DFT results

trigonal lanthanum oxyselenide (La2O2Se) [P-3m1, No. 164], at 1 GPa
functional: HSE
volume: 20.4 Å³/atom
expt.: La2O2Se (P-3m1) at ambient pressure: volume 20.44 Å³/atom (diffraction)

tetragonal lanthanum oxybromide (LaOBr) [P4/nmm, No. 129]
functional: MN12-L
calculated electronic band gap: 4.59 eV
expt.: band gap 5.35 eV (powder, diffuse reflectance)

rhombohedral silicon phosphide (SiP) [R-3m, No. 166], at 4.5 GPa
functional: r2SCAN+D3(BJ)
(V − V0)/V0: -8.484 %

Cs2Rb3H5 [C2/m]
functional: GGA-PBEsol
calculated electronic band gap: 2.50 eV